First-principles data

crystal & space group & method & rigidity modulus [GPa] & Young's modulus [GPa] & experiment \\
\hline
monoclinic SrMgTe2 (strontium magnesium telluride) & #10 & r²SCAN+rVV10 & 12 & 33 & - \\
monoclinic Al(NH3)(NH2)F2 & #7 & r²SCAN+rVV10 & 43 & 106 & - \\
KLaBi2O5 & Pnma & r2SCAN meta-GGA & 28 & 72 & - \\
tetragonal Cs3KAu4 intermetallic & #123 & r²SCAN+rVV10 & 10 & 25 & - \\
trigonal SrGeTeO6 & #149 & r2SCAN meta-GGA & 56 & 144 & - \\
Pd2USe4 & I41/a & r2SCAN meta-GGA & 19 & 52 & - \\
LiCa3GaAs2S2 & P2/m & r2SCAN meta-GGA & 41 & 99 & - \\
Dy2O3 & R-3c & r2SCAN meta-GGA & 67 & 176 & Dy2O3 (Ia-3): Young's modulus 186 GPa (powder, sonic resonance); Dy2O3 (Mn2O3 type, Ia-3): shear modulus 64.4 GPa (polycrystal, 298 K, resonance) \\